Calculated properties

DFT-LDA run on BN (Fmm2), at 2 GPa (remark: without LO-TO splitting) finished: highest-frequency Γ mode without LO–TO splitting = 1404 cm-1; vs observed: BN (hexagonal, AA' stacking, P63/mmc) at ambient pressure: highest zone-centre phonon = 1366 cm⁻¹ (Raman spectroscopy)
MACE-MPA-0 (machine-learned potential) run on CdZn6O7 (Imm2) (remark: without LO-TO splitting) finished: highest-frequency Γ mode without LO–TO splitting = 514 cm-1